First-principles data

monoclinic Cu2Al2Se3Te [C2] by GGA-PBE → hole conductivity effective mass (directional harmonic mean) 0.300 m_e
trigonal InGa3S4 [P3m1], ε_biax = +2% in the (0001) plane, all other strains zero by r2SCAN+D3(BJ) → hole conductivity effective mass (directional harmonic mean) 0.471 m_e, strain energy per atom 7.139 meV atom⁻¹, average in-plane normal stress (+ tensile, − compressive) 2.561 GPa
rhombohedral PbGeSTe [R3m] by rSCAN (remark: doubtful) → hole conductivity effective mass (directional harmonic mean) 0.548 m_e
tetragonal CsRbBr2 [P4/mmm], cell parameters taken from CsRbCl2 by AM05 (remark: doubtful) → hole conductivity effective mass (directional harmonic mean) 1.206 m_e
rhombohedral Al2AsSb [R3m] by revPBE+D3(BJ) → hole conductivity effective mass (directional harmonic mean) 0.218 m_e, Hill shear modulus 36.18 GPa, isotropic Young's modulus in the Voigt–Reuss–Hill (VRH) scheme 91.58 GPa, c11 119.8 GPa, c12 40.12 GPa
germanium(II) sulfide (GeS), free-standing 2D crystal, cell parameters taken from SnS by LDA (remark: doubtful) → hole conductivity effective mass (directional harmonic mean) 1.293 m_e
LiMnO2 [P2/c], at 2 GPa by GGA-PBE → hole conductivity effective mass (directional harmonic mean) 0.833 m_e, maximum atom-resolved spin moment 3.431 μB; vs measured: LiMnO2 (Pmmn) at ambient pressure: ordered moment = 3.69 μB (for Mn, 11 K, neutron powder diffraction)
orthorhombic Ga2BP3 [Imm2], (001) biaxial strain, ε = -3% by RPBE → hole conductivity effective mass (directional harmonic mean) 0.253 m_e
GaAl2Sb3 [I-4m2] by GGA-PBEsol → hole conductivity effective mass (directional harmonic mean) 0.120 m_e
Cs2LiInCl6 [R-3m] by GGA-PBE → hole conductivity effective mass (directional harmonic mean) 1.932 m_e
triclinic Ag2ZnHgAs2S6 [P1], cell parameters taken from Ag2CdHgAs2S6 by LDA → hole conductivity effective mass (directional harmonic mean) 0.607 m_e
monoclinic Sc3In2N5 [C2/m] by GGA-PBE (remark: doubtful: the differences between the cells may be largely numerical noise or rounding) → hole conductivity effective mass (directional harmonic mean) 0.513 m_e
Ge2SSe [Pmn21] by GGA-PBEsol → hole conductivity effective mass (directional harmonic mean) 0.368 m_e
rock-salt strontium monotelluride, (001) biaxial strain, ε = -0.8% by LDA → hole conductivity effective mass (directional harmonic mean) 0.307 m_e, strain energy per atom 1.556 meV atom⁻¹, average in-plane normal stress (+ tensile, − compressive) -0.878 GPa
rhombohedral ZnTlGaO4 [R3m], P = 4.5 GPa by GGA-PBEsol (remark: doubtful) → hole conductivity effective mass (directional harmonic mean) 0.665 m_e
tetragonal Ga4AlSb5 [I-4] by GGA-PBE → hole conductivity effective mass (directional harmonic mean) 0.059 m_e